Simulation summary

formula & space group & functional & mean atomic volume [A^3/atom] & experiment \\
\hline
TiRh & P$\bar{6}$m2 & PET-MAD-S 1.6 (machine-learned potential) & 15 & TiRh (P4/mmm): volume = 14.60 Å³/atom (diffraction) \\
IrCoGeSi & P2$_1$ & PBE & 13 & - \\